DFT results

Q: What does SevenNet-l3i5 (machine-learned potential) give for rhombohedral ordered In0.5Al0.5Sb (R3m)?
A: The formation energy per atom is -0.1 eV per atom.

Task: estimate the DFT-HSE06 result for hexagonal Ru2Co (P-62m) (remark: doubtful: it includes the strain energy of another functional's geometry).
Answer: formation energy per atom 0.5 eV per atom

Q: What does SevenNet-l3i5 (machine-learned potential) give for trigonal CsHgBiF6 (P3)?
A: The formation energy per atom is -2.2 eV per atom.

Task: estimate the DFT-HSE06 result for Cd6ZnSe3Te4 (R3m).
Answer: formation energy per atom -0.7 eV per atom

Q: What does PET-MAD-S 1.6 (machine-learned potential) give for tetragonal Sr2RuN2 (I4/mmm)?
A: The formation energy per atom is -0.6 eV per atom.

Q: What does BEEF-vdW give for Hf2Zr3TaCu2 (I4mm)?
A: The formation energy per atom is 0.0 eV per atom.

Task: estimate the OFR2 result for rhombohedral AlGaAsSb (R3m).
Answer: formation energy per atom -0.3 eV per atom

Q: What does DFT-r2SCAN give for Ag4Hg (Immm)?
A: The formation energy per atom is 0.0 eV per atom.

Task: estimate the PET-OMAD-S (machine-learned potential) result for monoclinic Zn2Ge2P3Bi (C2).
Answer: formation energy per atom -0.1 eV per atom

Task: estimate the DFT-r2SCAN result for Ti2MoSi (P42/mmc).
Answer: formation energy per atom -0.4 eV per atom

Q: What does DFT-HSE06 give for monoclinic Cs2AcLaSe4 (P2/m)?
A: The formation energy per atom is -2.0 eV per atom.

Task: estimate the PBEsol+D3 result for cubic Cd3Te2Cl2 (I213).
Answer: formation energy per atom -0.7 eV per atom

Task: estimate the WC result for hexagonal TaNb2C3 (P-6m2) (remark: doubtful: it includes the strain energy of another functional's geometry).
Answer: formation energy per atom -0.3 eV per atom

Task: estimate the DFT-r2SCAN result for rhombohedral Pt2Al3 (R-3m).
Answer: formation energy per atom -0.7 eV per atom
Experimentally, Pt2Al3 (P-3m1) has a formation enthalpy of -475 kJ/mol (quoted from the de Boer and Pretorius compilations).

Q: What does DFT-HSE06 give for monoclinic K2YCoO4 (Pm)?
A: The formation energy per atom is -2.0 eV per atom.

Task: estimate the PET-MAD-S 1.6 (machine-learned potential) result for tetragonal Fr2NbSeICl4 (I4mm).
Answer: formation energy per atom -1.7 eV per atom

Q: What does DFT-HSE06 give for tetragonal Ge3Sn2SeTe4 (I4mm)?
A: The formation energy per atom is -0.1 eV per atom.

Task: estimate the DFT-HSE06 result for orthorhombic TiNbCSi (Pmm2).
Answer: formation energy per atom -0.3 eV per atom

Task: estimate the DFT-PBEsol result for rhombohedral Mg2NH (R-3m).
Answer: formation energy per atom -0.6 eV per atom

Task: estimate the r2SCAN+D4 result for orthorhombic RbKAuAs (Ama2).
Answer: formation energy per atom -0.6 eV per atom

Q: What does RPA@r2SCAN give for cubic V6NiPt (Pm-3)?
A: The formation energy per atom is -0.3 eV per atom.

Task: estimate the r2SCAN+SOC result for trigonal GeSn10C (P3m1).
Answer: formation energy per atom 0.3 eV per atom

Task: estimate the HSE06+D3(BJ) result for InHSe (P-1).
Answer: formation energy per atom -0.4 eV per atom

Task: estimate the DFT-r2SCAN result for tetragonal ScTi5W2Zn4 (I4/mmm).
Answer: formation energy per atom -0.2 eV per atom